{"formula": "Sc₂AlInGa₂N₆", "sg": "C2, no. 5", "xc": "DFT (LDA)", "remark": "doubtful", "hole effective mass m_h* harmonically averaged over directions [m₀]": 0.510}
{"formula": "KLaTi2O6", "sg": "Amm2", "case": "N substituting for O (site 3 of 3), 1 in 18", "xc": "DFT (PBE)", "calculated largest gap near E_F [eV]": 1.407, "calculated gap between the highest occupied and lowest unoccupied levels [eV]": 0.133}
{"formula": "Sr3As2O8", "sg": "R-3m", "case": "Sn substituting for As, 1 in 4", "xc": "r2SCAN+D3(BJ)", "total spin moment m_s of the cell [Bohr magnetons]": 1, "largest local spin magnetic moment μ_spin [Bohr magnetons]": 0.305}
{"formula": "rock-salt InTe", "case": "neutral vacant tellurium site (VTe), 32-site supercell, μ_Te at the Te-rich limit", "xc": "DFT (PBEsol)", "formation enthalpy [eV]": 1.48}
{"formula": "Ga3Al3P5As", "sg": "P1", "case": "neutral P vacancy (site 2 of 5), 24-atom cell", "xc": "HSEsol", "remark": "doubtful", "total spin moment m_s of the cell [Bohr magnetons]": 0.000, "largest local spin magnetic moment μ_spin [Bohr magnetons]": 0.000}
{"formula": "3R-WS₂", "sg": "R3m, no. 160", "xc": "rev-vdW-DF2", "cell volume per atom [Å³/atom]": 18.1, "observed": "volume = 17.74 Å³/atom (diffraction)"}
{"formula": "(101̄1)-oriented 3R-CaSi₂ surface", "sg": "R3̄m, no. 166", "case": "film 19.4 angstroms in thickness", "xc": "SevenNet-0 (machine-learned potential)", "γ_surf [J/m2]": 0.71}
{"formula": "(112̄0)-oriented Ge₃Si surface", "sg": "P3m1, no. 156", "case": "film thickness: 8.0 Å, termination: H", "xc": "DFT (r2SCAN)", "remark": "doubtful: it includes the strain energy of another functional's geometry", "E_surf with the bulk solid and H₂ molecules as reference states [J/m2]": 0.299}
{"formula": "In₂GaScAl₂N₆", "sg": "Cm, no. 8", "xc": "hybrid DFT (HSE06)", "remark": "doubtful: it includes the strain energy of another functional's geometry", "In₂GaAl₃N₆–In₂GaSc₃N₆ mixing energy (P31m endmembers as reference) [meV atom⁻¹]": -12.39}
{"formula": "Ge2SSe", "sg": "P21/m", "xc": "rVV10", "cell volume per atom [Å³/atom]": 23.6}
{"formula": "(110)-oriented D03 Fe₃Ga surface", "sg": "Fm3̄m, no. 225", "case": "film 4.0 angstroms in thickness", "xc": "DFT (r2SCAN)", "calculated band gap E_g [eV]": 0.00}
{"formula": "tetragonal WSi₂", "xc": "DFT (PBEsol)", "formation energy from the elements [eV per atom]": -0.44, "observed": "formation enthalpy = -91.8 kJ/mol"}